DFT results

* InScCu2O2Te2 in P4mm, 5 GPa: PET-OMat-S (machine-learned potential) volume 17.0 A^3/atom
* Ti3Ni in P4/mmm: HSE volume 15.1 A^3/atom
* Sr2FeO2F2 in I4/mmm, uniaxial strain ∥ [110]: -3.6%: r²SCAN volume 14.4 A^3/atom
* Ta2ZrMoP4 in P3m1: HSE volume 15.9 A^3/atom
* MgAl in Cmcm: PET-OMAD-S (machine-learned potential) volume 19.2 A^3/atom
* lithium strontium orthosilicate in I-42m: OFR2 volume 11.1 A^3/atom
* alpha-divanadium pentoxide: GGA-PBEsol volume 12.7 A^3/atom [experiment: volume 12.91 Å³/atom (diffraction)]
* La3YS6 in P3m1: SCAN0 volume 25.8 A^3/atom
* Cs3Ag2Cl in P4/mmm: rev-vdW-DF2 volume 41.1 A^3/atom
* CsSnGaCl6 in P312: r²SCAN volume 34.9 A^3/atom
* Sr2As2O2Te3 in C2/m: GGA-PBEsol volume 24.3 A^3/atom
* Y2In2Se5S in Cm: r²SCAN+D3(BJ)-ATM volume 28.3 A^3/atom
* TiRh2 in P2/m: GGA-PBEsol volume 14.0 A^3/atom
* BaSrMgMoO6 in F-43m: HSE volume 12.7 A^3/atom
* Mg4Al3GaAs4O4 in P1: HSE volume 16.7 A^3/atom
* Tl3In2I5 in C2/m: r²SCAN volume 43.3 A^3/atom